Computed values

A15-type V3Ge by GGA-PBEsol → volume 13.0 Å³/atom; vs experimental value: volume 13.61 Å³/atom (diffraction)